monoclinic Ag4CdGe2S7 (Cc), substitutional Si on the S site (site 7 of 7), 1 in every 14 substituted by PBE0 → computed widest gap near the Fermi level 2.172 eV, computed gap between filled and empty levels 2.172 eV
trigonal Hf4ZrS5Se5 (P3m1) by GGA-PBEsol → computed widest gap near the Fermi level 0.281 eV, computed gap between filled and empty levels 0.281 eV
2H-BaNiO3 (P6_3/mmc), substitutional Br on the O site, 2.78% Br doping by GGA-PBEsol (remark: doubtful) → computed widest gap near the Fermi level 0.346 eV
ScBr3, sheet by sX-LDA → computed widest gap near the Fermi level 4.240 eV, computed gap between filled and empty levels 4.240 eV
rhombohedral Cd2Zn3S2Te3 (R3m), neutral interstitial Zn, 30-atom supercell by HSE06 → computed widest gap near the Fermi level 1.429 eV, computed gap between filled and empty levels 1.429 eV
β-V2O5 (P21/m), Se substituting for V (4-fold site), 1 in 8 by GGA-PBEsol → computed widest gap near the Fermi level 0.853 eV, computed gap between filled and empty levels 0.054 eV; vs experiment: undoped V2O5 (Pmmn): band gap = 2.4 eV
α-UO3 (P-3m1), substitutional N on the O site (2-fold site), 1 in every 27 substituted by HSE06 → computed widest gap near the Fermi level 1.181 eV, computed gap between filled and empty levels 0.807 eV, net spin moment of the cell 1 μB, largest spin moment on one atom 0.603 μB; vs experiment: UO3 (P-3m1): band gap = 2.26 eV (film, UV-vis spectroscopy)
monoclinic YSeO3F (P2_1/c) by r2SCAN+rVV10 → computed widest gap near the Fermi level 4.811 eV, computed gap between filled and empty levels 4.811 eV